{"formula": "C4Si3Zr", "sg": "Amm2", "xc": "HSE06 hybrid DFT", "theoretical smallest valence-to-conduction band gap at the same k-point [eV]": 2.479}
{"formula": "scheelite LuO4V", "case": "[100] axis strained uniaxially by +1.6%", "xc": "SG4", "theoretical smallest valence-to-conduction band gap at the same k-point [eV]": 2.475, "lab value": "LuO4V (I41/amd): optical gap = 3.76 eV (at an unstated temperature, by optical absorption, on a single crystal)"}
{"formula": "C18H10Cl2O2S2", "sg": "P-1", "case": "-1.2% uniaxial strain along [100]", "xc": "TASK", "theoretical smallest valence-to-conduction band gap at the same k-point [eV]": 1.580, "lab value": "unstrained C18H10Cl2O2S2 (P-1): optical gap = 2.08 eV (295 K, optical spectroscopy)"}
{"formula": "OSe2", "sg": "C2", "xc": "r2SCAN+D3(BJ)", "theoretical smallest valence-to-conduction band gap at the same k-point [eV]": 1.948}
{"formula": "Al5B2GaN8", "sg": "P3m1", "xc": "rSCAN", "theoretical smallest valence-to-conduction band gap at the same k-point [eV]": 3.917}
{"formula": "CdPbSe3Zn", "sg": "P3m1", "xc": "B3LYP", "theoretical smallest valence-to-conduction band gap at the same k-point [eV]": 2.393}
{"formula": "CdI2-type I2Mg", "sg": "P-3m1", "xc": "HSE06@PBE", "theoretical smallest valence-to-conduction band gap at the same k-point [eV]": 4.689}
{"formula": "Ti3Si5C8", "sg": "P3m1", "case": "+2% biaxial strain in the (11-20) plane", "xc": "HSE06 hybrid DFT", "theoretical smallest valence-to-conduction band gap at the same k-point [eV]": 1.357, "strain energy per atom [meV per atom]": 12.05, "average of the two in-plane principal stresses (tension taken as positive) [GPa]": 8.589}
{"formula": "BrCl2Li2Rb", "sg": "Immm", "case": "[010] axis strained uniaxially by +1.6%", "xc": "HSE06 hybrid DFT", "theoretical smallest valence-to-conduction band gap at the same k-point [eV]": 6.064}
{"formula": "C12H14N2O2Se4", "sg": "P21/c", "case": "lattice fixed to that of C12H14N2O2S4", "xc": "rVV10", "theoretical smallest valence-to-conduction band gap at the same k-point [eV]": 0.795}
{"formula": "chalcopyrite AlCuSe2", "sg": "I-42d", "case": "[001] axis strained uniaxially by +0.5%", "xc": "DFT (PBEsol)", "theoretical smallest valence-to-conduction band gap at the same k-point [eV]": 0.948, "lab value": "unstrained AlCuSe2 (chalcopyrite, I-42d): band gap = 2.71 eV"}
{"formula": "YBO2Se", "sg": "Cmc21", "case": "+1.2% uniaxial strain along [010]", "xc": "WC", "theoretical smallest valence-to-conduction band gap at the same k-point [eV]": 2.734}
{"formula": "Hg2SSe4Zn3", "sg": "R3m", "xc": "r2SCAN0", "theoretical smallest valence-to-conduction band gap at the same k-point [eV]": 1.810}
{"formula": "AsPSnZn", "sg": "I212121", "case": "[100] axis strained uniaxially by +2.4%", "xc": "M06-SX", "theoretical smallest valence-to-conduction band gap at the same k-point [eV]": 1.210}
{"formula": "Sb2SnZn", "sg": "I-42d", "case": "[110] axis strained uniaxially by +1.6%", "xc": "HISS", "theoretical smallest valence-to-conduction band gap at the same k-point [eV]": 0.801, "lab value": "unstrained Sb2SnZn (chalcopyrite, I-42d): band gap = 0.4 eV (298 K)"}
{"formula": "Al2Ga4InN7", "sg": "R3m", "xc": "HSE06 hybrid DFT", "theoretical smallest valence-to-conduction band gap at the same k-point [eV]": 2.147}